Task: estimate the DFT-HSE06 result for Sc3MoN4 in I-43m.
Answer: calculated smallest direct gap 1.58 eV and calculated band gap in the presence of spin-orbit coupling 1.57 eV

Q: What does DFT-HSE06 give for BaWO4 in P21/c?
A: The calculated smallest direct gap is 5.26 eV.

Experiment gives LuTaO4 (phase not stated) a density of 9.75 g/cm³.
Task: estimate the DFT-HSE06 result for M-type lutetium orthotantalate.
Answer: calculated smallest direct gap 5.91 eV, calculated band gap in the presence of spin-orbit coupling 5.74 eV, density 9.78 g/cm3 and formation energy with respect to competing phases 8 meV per atom

Q: What does DFT-HSE06 give for CaMn(CO3)2 in R-3?
A: The calculated smallest direct gap is 5.47 eV.

Task: estimate the DFT-HSE06 result for Pb4TiO6 in Cc.
Answer: calculated smallest direct gap 3.44 eV, density 7.41 g/cm3 and formation energy with respect to competing phases 85 meV per atom

Task: estimate the DFT-HSE06 result for ordered Mg0.5Cd0.5O in R-3m.
Answer: calculated smallest direct gap 3.42 eV

Task: estimate the DFT-HSE06 result for BaAs2O6 in C2/c.
Answer: calculated smallest direct gap 5.13 eV, calculated band gap in the presence of spin-orbit coupling 5.14 eV, density 4.94 g/cm3 and formation energy with respect to competing phases 12 meV per atom

Task: estimate the DFT-HSE06 result for HfSn15H64 in P1.
Answer: calculated smallest direct gap 4.71 eV and calculated band gap in the presence of spin-orbit coupling 4.67 eV

As measured, Y3Ga5O12 (Ia-3d) has a band gap of 6.6 eV (garnet, 298 K).
Task: estimate the DFT-HSE06 result for yttrium gallium garnet (YGG).
Answer: calculated smallest direct gap 5.35 eV and calculated band gap in the presence of spin-orbit coupling 5.34 eV

Q: What does DFT-HSE06 give for ScSbS3 in Pnma?
A: The calculated smallest direct gap is 2.24 eV and the calculated band gap in the presence of spin-orbit coupling is 2.13 eV.

Q: What does DFT-HSE06 give for cesium metazirconate in Cmcm?
A: The calculated smallest direct gap is 5.40 eV and the calculated band gap in the presence of spin-orbit coupling is 5.39 eV.

In experiments on RbCuZrSe3 (Cmcm), the band gap is 0.95 eV (diffuse reflectance).
Q: What does DFT-HSE06 give for RbCuZrSe3 in Cmcm?
A: The calculated smallest direct gap is 1.00 eV and the calculated band gap in the presence of spin-orbit coupling is 0.95 eV.